Computed values

r2SCAN+rVV10 predicts that LaCuSe2 [P3m1] has a volume of 25 Å³ per atom. As measured, LaCuSe2 (P21/c) has a volume of 23.06 Å³/atom (diffraction).
r²SCAN gives CaTi2Rh3 [P4/mmm] a reflectance (450 nm) of 49 %, a reflectance (550 nm) of 44 %, a reflectance (633 nm) of 47 % and a reflectance (650 nm) of 47 %.
r²SCAN gives NiPt4Cu3 [I4/mmm] a log moment slope with log volume of 0.57 and a hydrostatic bulk modulus of 218 GPa.
r²SCAN predicts that Ta4MoFe [P4/mmm] has a plasma frequency of 5.02 eV, a rms Fermi velocity of 5.32 ×10⁵ m/s, a resistivity times mean free path of 11.3 ×10⁻¹⁶ Ω m², a lowest plasma frequency of 2.83 eV, a highest plasma frequency of 5.81 eV and a resistivity times mean free path along best axis of 8.31 ×10⁻¹⁶ Ω m².